DFT results

At the r2SCAN level, Sc<sub>3</sub>W<sub>2</sub>Si<sub>4</sub> (P4<sub>1</sub>2<sub>1</sub>2) shows a mean E<sub>vac</sub> for a set of vacancies of 2.05 eV.
At the r2SCAN+rVV10 level, iridarsenite (iridium diarsenide) shows an average volume per atom of 17.5 Å³/atom. In the lab, IrAs2 (P21/c) shows a volume of 17.34 Å³/atom (diffraction).
At the RPA, on RPBE's structures level, the (10-10) surface of NiCuSb2 (P-3m1) (sites: 1) shows a RPA adsorption energy of F of 0.21 eV.
At the r2SCAN level, Li<sub>3</sub>Ni<sub>6</sub>Cu<sub>3</sub>Si<sub>4</sub> (F-43m) shows a mass per unit volume of 6.56 g/cm3, a decomposition energy ΔE<sub>d</sub> (compound minus competing phases) of 26 meV atom⁻¹, a cohesive energy of 4.31 eV atom⁻¹ and a density of states at the Fermi level of 0.34 per eV per atom.
According to r2SCAN, Ta<sub>6</sub>Au<sub>3</sub>N<sub>2</sub> (C2/m) has a shear modulus of 64 GPa and a Young modulus of 174 GPa.
At the r2SCAN+U level, a neutral vacancy on the molybdenum sublattice (V<sub>Mo</sub>) in monoclinic europium(III) molybdate (Mo-rich) shows an energy of formation of 6.98 eV.
According to r2SCAN+rVV10, the silver interstitial (Ag<sub>i</sub>) in Mg<sub>4</sub>In<sub>4</sub>SiTe<sub>12</sub> (P3) (remark: may include the filling of a band) has an E<sub>b</sub> of one added Ag atom of -0.91 eV.
According to r2SCAN, Ni<sub>5</sub>Fe<sub>4</sub>Te<sub>4</sub> (I4/m) has a K<sub>0</sub> of 62 GPa.
According to r2SCAN, K<sub>3</sub>IrO<sub>5</sub> (Immm) has a K<sub>0</sub> of 57 GPa.
According to RPBE, the InSn<sub>4</sub>Te (0001) surface (R-3m) has a ΔE<sub>ads</sub>(CO) at the RPBE level of -0.01 eV, a ΔE<sub>ads</sub>(COOH) at the RPBE level of 1.30 eV and a difference in adsorption energies ΔΔE_ads(CO − COOH) at the RPBE level of -1.31 eV.
According to HSE06, In<sub>2</sub>SiSe<sub>4</sub> (I222) has a calculated E<sub>g</sub> of 1.99 eV.
At the HSE06 level, Rb<sub>15</sub>Ag<sub>8</sub>Tb<sub>8</sub>CuCl<sub>48</sub> (R3m) (remark: 4f levels left out) shows a calculated E<sub>g</sub> of 4.72 eV.
At the r2SCAN level, Li2SrBr4 (Imma) shows an enthalpy of formation of -1.99 eV atom⁻¹.
At the r2SCAN level, the Zn<sub>4</sub>BeS<sub>5</sub> (100) surface (I-4m2) shows a surface formation energy of 0.55 J m-2.
At the r2SCAN level, Mn4TiN5 (I4/m) shows a max. atomic moment of 3.42 μB, a magnetization of 0.00 T, a modulus of the electron spin polarization P(E<sub>F</sub>) of 0.00 % and an energy by which FM order is favored over the best competing order of -60 meV per magnetic atom.
According to r2SCAN, the Ca<sub>6</sub>PtGa<sub>2</sub> (0001) surface (P-62m) has a surface formation energy of 0.61 J m-2.
According to RPBE, Cu<sub>3</sub>GaS<sub>4</sub> (I-42m) (slab: large) has a ΔE<sub>ads</sub>(COOH) at the RPBE level of -0.41 eV, a ΔE<sub>ads</sub>(HCOO) at the RPBE level of -0.18 eV and a difference in adsorption energies ΔΔE_ads(COOH − HCOO) at the RPBE level of -0.23 eV.
According to r2SCAN, Cu2ZnGe5P8 (P-4) has an enthalpy of formation of -0.17 eV atom⁻¹.
At the r2SCAN level, Co<sub>8</sub>Ni (I4/mmm) shows an enthalpy of formation of 0.01 eV atom⁻¹.
According to r2SCAN, CaGdPt<sub>2</sub> (P4/mmm) (remark: the magnetic order is undecided) has a net magnetization of 0.00 μB per atom.
According to r2SCAN+rVV10, Bi<sub>3</sub>SbS<sub>6</sub> (P2<sub>1</sub>/m) has a K<sub>0</sub> of 36 GPa.
According to HSE06, Sc2Ga4O9 (P63/mcm) has a HSE06 minimum same-k energy spacing from the lowest conduction band to the next near the conduction band minimum (up to 5 eV) of 1.14 eV.
According to r2SCAN, the Fe<sub>2</sub>Pd<sub>7</sub> (11-3) surface (C2/m) has a work function Φ of 4.88 eV.
According to r2SCAN+rVV10, CaSn<sub>2</sub>S<sub>3</sub> (P-3m1) has an average volume per atom of 24.1 Å³/atom.